{"compound": "orthorhombic MgPtO3", "space_group": "Cmcm", "method": "GGA-PBEsol", "remark": "without LO-TO splitting", "highest-frequency Γ mode without LO–TO splitting [cm^-1]": 704}
{"compound": "monoclinic MnFePt2Ni8", "space_group": "C2/m", "method": "r²SCAN+rVV10", "cell volume per atom [A^3/atom]": 11.7}
{"compound": "orthorhombic iridium diboride (IrB2)", "space_group": "Pmmn", "method": "HSE", "near-Fermi-level density of states (DOS, window half-width ≈ 0.2 eV) [states/eV per atom]": 0.216}
{"compound": "hexagonal Sr2PdCuAs2", "space_group": "P-6m2", "method": "GGA-PBEsol", "formation energy [eV/atom]": -0.90}
{"compound": "tetragonal TiMo4Al3", "space_group": "I4/mmm", "method": "r²SCAN", "cell volume per atom [A^3/atom]": 15.4}
{"compound": "monoclinic RbKS5", "space_group": "Cm", "system": "using the RbKSe5 cell parameters", "method": "r²SCAN", "εs": 8.8}
{"compound": "tetragonal LiAgAl2Se4", "space_group": "I-4", "method": "r²SCAN", "electron effective mass m* [mₑ]": 0.21}
{"compound": "monoclinic Zn4S3Te", "space_group": "Cm", "method": "r²SCAN", "average distance between S and its 4 nearest neighbours [Å]": 2.372}
{"compound": "tetragonal tin diselenide (SnSe2)", "space_group": "I-42d", "system": "-3% axial strain in the [110] direction", "method": "r²SCAN", "remark": "without LO-TO splitting", "highest-frequency Γ mode without LO–TO splitting [cm^-1]": 242}
{"compound": "rhombohedral In3Ga5P2As6", "space_group": "R3m", "system": "shear strain of +3.6% between the [1-100] and [0001] directions", "method": "r²SCAN", "minimum optical phonon frequency ω_min at the Γ point (imaginary modes negative) [cm^-1]": 26.24}
{"compound": "Heusler MnCo2Ge", "system": "(001) biaxial strain, ε∥ = -4.5%, ε⊥ = 0", "experiment": "unstrained MnCo2Ge (L21 Heusler, Fm-3m): band gap = 0 eV (metallic, no gap)", "method": "LDA", "theoretical energy band gap [eV]": 0.00}
{"compound": "monoclinic Li3Ag2AuF6", "space_group": "C2/m", "method": "HISS+SOC", "theoretical energy band gap [eV]": 3.87}